Calculated properties

crystal, space group, system, functional, remark, V/N [Å³/atom], expt.
Zr2MoCu, Fm-3m, -, r²SCAN, -, 17.9, -
InCuNi2, "Pmmm, No. 47", -, SevenNet-0 (machine-learned potential), -, 13.4, -
GaFeRhCo, "Pmmm, No. 47", -, HISS, -, 13.0, -
C3BrN, P21/m, -, r²SCAN+D3(BJ), doubtful: it relaxed to a cell whose proportions differ from the given one's by over 8%, 18.6, -
Sr2SSe, R3m, -, DFT-LDA, -, 27.7, -
AuLuSi, "P6_3mc, No. 186", -, MACE-MPA-0 (machine-learned potential), -, 19.0, AuLuSi (P-6m2): volume 18.79 Å³/atom (diffraction)
beta-strontium bromide, "Fm-3m, No. 225", -, GGA-PBEsol, -, 32.6, SrBr2 (P4/n): volume 32.08 Å³/atom (diffraction)
CaK2H3F, "Immm, No. 71", -1% (001) biaxial strain, r²SCAN, -, 19.0, -
In2LuAlSe6, R3, -, GGA-PBEsol, -, 24.3, -
Al2PtIr, "Fm-3m, No. 225", -, r²SCAN+rVV10, -, 13.9, -
ordered In0.4Al0.6As, "I-4m2, No. 119", P = 3 GPa, GGA-PBEsol, -, 23.8, -
Ta8Ag, I4/mmm, -, optPBE-vdW, -, 18.3, -
Rb2H2Se, "C2/c, No. 15", -, r²SCAN, -, 26.1, -
ScRhPt2, P4/mmm, +1% uniaxial strain along [100], HISS, -, 15.2, -
TiAg2, P4/nmm, -, r²SCAN, -, 17.2, -
V5NbHf2S12, "P1, No. 1", -, r²SCAN, -, 19.8, -